Computed values

formula & symmetry & theory & ΔEf [eV per atom] & experiment \\
\hline
Ca2Nb2O7 (calcium pyroniobate) & #12 & PBEsol & -3.02 & Ca2Nb2O7 (P21): formation enthalpy = -3.153 eV/atom (298.15 K) \\
Pb3Cl4Br2 & #164 & HSE06 & -1.14 & - \\